Simulation summary

Compound & Symmetry & System & Functional & Result & experiment \\
\hline
Zr3Si3N8 & #146 & - & DFT (PBE) & single-crystal elastic constant C33 360.2 GPa; single-crystal elastic constant C44 65.67 GPa; ν_VRH 0.333; longitudinal sound velocity v_l (polycrystalline) 6.971 km s⁻¹; polycrystalline transverse sound velocity 3.489 km s⁻¹; elastic-constant Debye temperature T_D 508.5 K & - \\
ScInN2 & #156 & - & DFT (PBEsol) & single-crystal elastic constant C33 157.6 GPa; single-crystal elastic constant C44 48.63 GPa; ν_VRH 0.348; longitudinal sound velocity v_l (polycrystalline) 6.186 km s⁻¹; polycrystalline transverse sound velocity 2.986 km s⁻¹; elastic-constant Debye temperature T_D 407.1 K & - \\
Sc4GaN5 & #166 & - & DFT (PBEsol) & single-crystal elastic constant C33 435.0 GPa; single-crystal elastic constant C44 116.0 GPa; ν_VRH 0.243; longitudinal sound velocity v_l (polycrystalline) 8.945 km s⁻¹; polycrystalline transverse sound velocity 5.214 km s⁻¹; elastic-constant Debye temperature T_D 779.3 K & - \\
CaSnO2 & #99 & - & r2SCAN meta-GGA & single-crystal elastic constant C33 28.77 GPa; single-crystal elastic constant C44 2.13 GPa & - \\
Ge3Si & #115 & - & DFT (PBEsol) & single-crystal elastic constant C33 125.8 GPa; single-crystal elastic constant C44 65.23 GPa; ν_VRH 0.210; Vickers hardness (empirical model) 8.057 GPa; longitudinal sound velocity v_l (polycrystalline) 5.596 km s⁻¹; polycrystalline transverse sound velocity 3.389 km s⁻¹ & - \\
WMoGe2Si2 & #123 & - & DFT (PBEsol) & single-crystal elastic constant C33 451.2 GPa; single-crystal elastic constant C44 183.0 GPa; ν_VRH 0.176; longitudinal sound velocity v_l (polycrystalline) 6.776 km s⁻¹; polycrystalline transverse sound velocity 4.250 km s⁻¹; elastic-constant Debye temperature T_D 576.6 K & - \\
MgZn2O3 & P3m1 & - & DFT-LDA & single-crystal elastic constant C33 242.1 GPa; single-crystal elastic constant C44 37.04 GPa & - \\
sodium antimony disulfide & #166 & - & DFT (PBE) & single-crystal elastic constant C33 62.26 GPa; single-crystal elastic constant C44 25.55 GPa; ν_VRH 0.240; longitudinal sound velocity v_l (polycrystalline) 4.642 km s⁻¹; polycrystalline transverse sound velocity 2.714 km s⁻¹; elastic-constant Debye temperature T_D 312.8 K & - \\
SnSrHf2O6 & #123 & P = 3 GPa & DFT (PBE) & single-crystal elastic constant C33 358.6 GPa; single-crystal elastic constant C44 71.83 GPa & - \\
Ag2ClBr & #166 & - & DFT (PBEsol) & single-crystal elastic constant C33 57.11 GPa; single-crystal elastic constant C44 18.04 GPa; ν_VRH 0.426; longitudinal sound velocity v_l (polycrystalline) 3.213 km s⁻¹; polycrystalline transverse sound velocity 1.152 km s⁻¹; elastic-constant Debye temperature T_D 139.8 K & - \\
Mg3Se2Te & P-3m1 & - & DFT (PBEsol) & single-crystal elastic constant C33 109.6 GPa; single-crystal elastic constant C44 40.79 GPa & - \\
rutile tungsten dioxide & - & - & DFT (PBE) & single-crystal elastic constant C33 502.2 GPa; single-crystal elastic constant C44 149.4 GPa; ν_VRH 0.276 & - \\
Mg2In2O5 & #194 & - & DFT (PBE) & single-crystal elastic constant C33 192.3 GPa; single-crystal elastic constant C44 45.13 GPa; ν_VRH 0.345; longitudinal sound velocity v_l (polycrystalline) 6.122 km s⁻¹; polycrystalline transverse sound velocity 2.979 km s⁻¹; elastic-constant Debye temperature T_D 419.6 K & - \\
WMoTe4 & #187 & - & r²SCAN+D3(BJ)-ATM & single-crystal elastic constant C33 40.07 GPa; single-crystal elastic constant C44 16.99 GPa; ν_VRH 0.191 & - \\
CuPt-ordered Ga2PAs & - & - & DFT (PBEsol) & single-crystal elastic constant C33 159.2 GPa; single-crystal elastic constant C44 42.46 GPa; ν_VRH 0.241; Vickers hardness (empirical model) 7.264 GPa; longitudinal sound velocity v_l (polycrystalline) 5.437 km s⁻¹; polycrystalline transverse sound velocity 3.175 km s⁻¹ & - \\
Zr2SnGeO8 & #121 & - & r2SCAN meta-GGA & single-crystal elastic constant C33 323.8 GPa; single-crystal elastic constant C44 44.83 GPa & - \\
BaCu2Se2 & #139 & - & WC & single-crystal elastic constant C33 105.1 GPa; single-crystal elastic constant C44 14.74 GPa; ν_VRH 0.343; longitudinal sound velocity v_l (polycrystalline) 3.763 km s⁻¹; polycrystalline transverse sound velocity 1.840 km s⁻¹; elastic-constant Debye temperature T_D 222.4 K & - \\
CuIr & #187 & - & DFT (PBEsol) & single-crystal elastic constant C33 395.2 GPa; single-crystal elastic constant C44 61.91 GPa; direction-averaged Drude plasma frequency 6.095 eV; unscreened plasma energy in the basal plane 6.758 eV; orientation-averaged ρλ product 6.307 10⁻¹⁶ Ω m²; basal-plane resistivity scaling figure of merit (ρ_0λ) 5.843 10⁻¹⁶ Ω m² & - \\
sulphur & #152 & - & DFT (PBE) & single-crystal elastic constant C33 95.60 GPa; single-crystal elastic constant C44 1.19 GPa; ν_VRH 0.257 & S (amorphous, glassy): Poisson's ratio = 0.379 (273 K) \\
α-cristobalite silicon dioxide & #92 & - & DFT (PBEsol) & single-crystal elastic constant C33 45.21 GPa; single-crystal elastic constant C44 71.07 GPa; longitudinal sound velocity v_l (polycrystalline) 5.487 km s⁻¹; polycrystalline transverse sound velocity 4.226 km s⁻¹; elastic-constant Debye temperature T_D 546.1 K & C33 = 42.4 GPa (Brillouin scattering), C44 = 67.2 GPa (single crystal, Brillouin scattering), Debye temperature = 475 K (cristobalite, low-temperature limit); SiO2 (amorphous): transverse speed of sound = 3.78 km/s (290 K); SiO2 (amorphous, fused quartz): longitudinal speed of sound = 5.96 km/s \\
indium monotelluride & #194 & - & rev-vdW-DF2 & single-crystal elastic constant C33 30.20 GPa; single-crystal elastic constant C44 7.38 GPa; ν_VRH 0.267 & - \\
KNaAl2Te4 & #97 & - & rev-vdW-DF2 & single-crystal elastic constant C33 69.70 GPa; single-crystal elastic constant C44 14.10 GPa; ν_VRH 0.251; longitudinal sound velocity v_l (polycrystalline) 3.130 km s⁻¹; polycrystalline transverse sound velocity 1.804 km s⁻¹; elastic-constant Debye temperature T_D 191.3 K & - \\
hexagonal titanium diboride & - & - & DFT (PBEsol) & single-crystal elastic constant C33 473.0 GPa; single-crystal elastic constant C44 275.4 GPa; ν_VRH 0.121; longitudinal sound velocity v_l (polycrystalline) 11.67 km s⁻¹; polycrystalline transverse sound velocity 7.665 km s⁻¹; elastic-constant Debye temperature T_D 1230 K & C33 = 440 GPa (hexagonal, single crystal, 298 K), C44 = 260 GPa (single crystal, dynamic resonance), Poisson's ratio = 0.11 (298 K), longitudinal speed of sound = 11000 m/s (ceramic, hot-pressed armor-grade), transverse speed of sound = 7.31 km/s (typical polycrystalline ceramic, density 4.48 g/cm3), Debye temperature = 1024 K \\
wurtzite aluminum antimonide & #186 & - & revPBE & single-crystal elastic constant C33 101.4 GPa; single-crystal elastic constant C44 23.20 GPa; ν_VRH 0.250; Vickers hardness (empirical model) 4.274 GPa; longitudinal sound velocity v_l (polycrystalline) 4.590 km s⁻¹; polycrystalline transverse sound velocity 2.650 km s⁻¹ & AlSb (F-43m): Knoop hardness = 4 GPa, longitudinal speed of sound = 4.85 km/s (298 K), transverse speed of sound = 2.84 km/s; AlSb (zincblende, F-43m): Poisson's ratio = 0.33 \\